DFT results

We ran DFT (r2SCAN) on Be2HgZn2Se5 (R3m) and found that its volume is 21.7 Å^3/atom.
We ran DFT (r2SCAN) on Mn2Au5 (C2/m, #12) (spins ferromagnetic) and found that its volume is 16.9 Å^3/atom. Experiment gives Mn2Au5 (C2/m) a volume of 16.67 Å³/atom (diffraction).